DFT results

nickel trialuminide [P-1] was studied in LDA, where its calculated electronic band gap equals 0.00 eV. When NiAl3 (Pnma) is measured, the band gap is 0 eV (metallic, no gap).

Cd6Zn2SSe7 [P3m1] (+4.5% equibiaxial strain in (0001)) was studied in r2SCAN+SOC, where its V/N equals 28.3 Å³/atom.

Cd4HgSeTe4 [I-4] (uniaxial strain ∥ [110]: +2.4%, transverse dimensions constant) was studied in PET-MAD-S 1.6 (machine-learned potential), where its wavenumber of the lowest-lying optical phonon at the Brillouin zone centre (negative if imaginary) equals 31.17 cm^-1.

Within r2SCAN, KRbAg2O4 [Amm2] (at 10 GPa) is found to have a V/N of 14.9 Å³/atom.

Within evGW0@PBEsol, AgCd2InS4 [I-42m] (at 1.5 GPa) is found to have a calculated electronic band gap of 1.62 eV.

Within BEEF-vdW, Ta2VC3 [P4/nmm] is found to have a formation energy from the elements of -0.54 eV/atom.

BP [P42/mnm] was studied in PBEsol, where its V/N equals 12.2 Å³/atom. Measurements on BP (F-43m) find a volume of 11.68 Å³/atom (diffraction).

Within SevenNet-0 (machine-learned potential), Ti3Ir2Pd [P4/mmm] is found to have a formation energy from the elements of -0.81 eV/atom.

YScSbAsO8 [I-4m2] was studied in HSE06+BSE, where its Eb (lowest direct exciton) equals 0.945 eV, its optical gap (lowest bright exciton) equals 4.020 eV and its refractive index at λ = 589 nm from the Bethe–Salpeter equation equals 1.998.

Ir5Al3 [Cmmm] was studied in v2-sregTM, where its density of states within about 0.2 eV of the Fermi energy equals 0.683 states/eV per atom.

Rb2HfBr6 [Fm-3m] (constrained to the Rb2HfCl6 lattice) was studied in DD-r2SCANH, where its calculated direct band gap equals 5.272 eV.

Mg4La2Zn3Hg [Amm2] was studied in optB86b-vdW, where its density of states within about 0.4 eV of the Fermi energy equals 0.768 states/eV per atom.

Within PBEsol, beryllium sulfide [Fm-3m] is found to have a ΔE relative to the WZ phase of 487.7 meV/atom.

Within HISS, CrFe2Pd2 [I4/mmm] (remark: doubtful: the cell isn't fully relaxed) is found to have a V/N of 15.4 Å³/atom.

MgZn3Te4 [P-4m2] was studied in GW (G0W0@HSE06), where its calculated direct band gap equals 2.865 eV. In the lab, MgZn3Te4 (alloy, F-43m) shows a band gap of 2.4 eV (UV-vis-NIR transmittance).

Within PET-OMat-S (machine-learned potential), NbMoCu2Al4 [P-4m2] (remark: without LO-TO splitting) is found to have a maximum zone-center phonon frequency (no LO-TO splitting) of 404 cm^-1.

InGaBP3 [P3m1] was studied in GW (G0W0@PBEsol), where its calculated electronic band gap equals 0.72 eV.

Within PBEsol, Ti3TaC [Pm-3m] is found to have a compression modulus of 179 GPa.

Within MS1, Ag3AlGa2O6 [C2/m] (+2% uniaxial strain along [001]) is found to have a calculated electronic band gap of 0.99 eV.

Ta2Nb2AsN3 [Pmm2] (-1.6% equibiaxial strain in (001)) was studied in BEEF-vdW, where its V/N equals 12.4 Å³/atom.

Sc2GeN [P6_3/mmc] was studied in MACE-MPA-0 (machine-learned potential), where its compression modulus equals 116 GPa.

CsSnSb [P3m1] was studied in PET-OMAD-S (machine-learned potential) (remark: doubtful: it relaxed to a cell whose proportions differ from the given one's by over 8%), where its C44 equals 18.15 GPa, its ν (Hill average) equals 0.281, its longitudinal sound speed in the polycrystalline material equals 2.593 km s⁻¹, its S-wave velocity of the polycrystalline material equals 1.433 km s⁻¹ and its Debye characteristic temperature from elastic data equals 139.3 K.

Within r2SCAN, CdMg3ZnSTe4 [Cm] is found to have a calculated electronic band gap of 1.95 eV.

Within HSE06, CoAuSn4 [P4/mmm] is found to have a compression modulus of 86 GPa.